Calculated properties

[rVV10] zero-dimensional perovskite Cs4PbBr6 (space group R-3c, No. 167): lattice constant a = 13.618 Å, lattice constant c = 17.283 Å; vs measured: a = 13.722, c = 17.299 Å (293 K, diffraction)
[GGA-PBE] delafossite CuInO2 (space group R-3m, No. 166) (remark: without LO-TO splitting): top optical phonon = 626 cm-1; vs measured: highest zone-centre phonon = 678 cm⁻¹ (3-layer polytype, powder, Raman)
[r2SCAN+rVV10] NaSb (space group P21/c): lattice constant a = 6.731 Å, lattice constant b = 6.299 Å, lattice constant c = 12.370 Å, cell angle β = 117.12 degrees; vs measured: a = 6.8, b = 6.34, c = 12.48 Å (experimental cell quoted from Crystal Structures 1, on the paper's own axes)
[vdW-DF-cx] vacancy-ordered double perovskite Cs2SnI6 (remark: without LO-TO splitting): top optical phonon = 157 cm-1
[BLYP] chalcopyrite CuGaTe2: energy of formation = -0.34 eV/atom; vs measured: formation enthalpy = -168.2 kJ/mol
[optB88-vdW] La2Zr2O7 (space group Fd-3m, No. 227): isotropic shear modulus = 85.3 GPa, isotropic Young's modulus = 218 GPa, isotropic Poisson's ratio = 0.277, elastic constant C11 = 270 GPa, elastic constant C12 = 109 GPa, elastic constant C13 = 109 GPa; vs measured: shear modulus = 94.2 GPa (pyrochlore, ceramic, 298 K, fully dense value, ultrasonic pulse-echo), Young's modulus = 204.6 GPa (polycrystal, 98.75% dense, ultrasonic reflection), Poisson's ratio = 0.28
[optB88-vdW] Ta4AlC3 (space group P63/mmc, No. 194): lattice constant a = 3.140 Å, lattice constant c = 24.205 Å; vs measured: a = 3.11, c = 24.1 Å (α, 413 MAX phase)
[SCAN] huntite-type YAl3(BO3)4: calculated least direct gap = 6.16 eV; vs measured: optical gap = 7.5 eV (ultraviolet transmission cutoff)
[BLYP] Ba3Ho2P4S16 (space group Pbcn, No. 60): lattice constant a = 19.974 Å, lattice constant b = 10.665 Å, lattice constant c = 13.053 Å; vs measured: a = 19.088, b = 10.248, c = 12.565 Å (293 K, diffraction, on the paper's own axes)
[r2SCAN0] galaxite (MnAl2O4): elastic constant C33 = 289 GPa, elastic constant C44 = 120 GPa, elastic constant C66 = 120 GPa; vs measured: C44 = 124.9 GPa (single crystal, Brillouin scattering)
[GGA-PBEsol] zinc-blende InP (space group F-43m, No. 216): volume = 25.4 Å³/atom; vs measured: volume = 25.03 Å³/atom (diffraction)
[BLYP] NaVSi2O6 (space group C2/c, No. 15): calculated least direct gap = 0.36 eV
[rev-vdW-DF2] SrIn2As2 (space group P63/mmc): bulk modulus = 46 GPa
[MS2] ilmenite NaBiO3 (space group R-3): calculated least direct gap = 1.68 eV
[r2SCAN+D3] FeOCl (space group Pmmn, No. 59): isotropic shear modulus = 26.2 GPa, isotropic Young's modulus = 64.7 GPa, isotropic Poisson's ratio = 0.236, elastic constant C11 = 151 GPa, elastic constant C12 = 55.4 GPa, elastic constant C13 = 13.3 GPa
[r2SCAN+rVV10, corrected for spin-orbit coupling] Sr2ZnSn2OS6 (space group P-421m, No. 113): energy of formation = -1.43 eV/atom
[r²SCAN] alpha-Na2B4O7: energy of formation = -2.52 eV/atom; vs measured: formation enthalpy = -777.7 kcal/mol (298 K, crystalline)
[rev-vdW-DF2, Reuss's bound, as under hydrostatic pressure] rhombohedral Sb (space group R-3m, No. 166): bulk modulus = 35 GPa; vs measured: bulk modulus = 38.3 GPa (298 K)
[r2SCAN0] Na2Ti3O7 (space group P21/m): calculated band gap = 6.01 eV; vs measured: optical gap = 3.7 eV (pristine, undoped, UV-vis diffuse reflectance)
[revPBE+D3] BaGd2ZnO5 (space group Pnma): calculated least direct gap = 2.82 eV
[GGA-PBE] Zr5Ge3 (space group P63/mcm, No. 193): volume = 20.0 Å³/atom
[revPBE] ZrTe3O8 (space group Ia-3, No. 206): volume = 17.4 Å³/atom; vs measured: volume = 15.06 Å³/atom (293 K, diffraction)
[PBE0] rutile-type FeF2: lattice constant a = 4.720 Å, lattice constant c = 3.310 Å; vs measured: a = 4.696, c = 3.308 Å (experiment column)
[r²SCAN] Ti2GeC MAX phase (space group P63/mmc, No. 194): cohesive energy = 6.10 eV per atom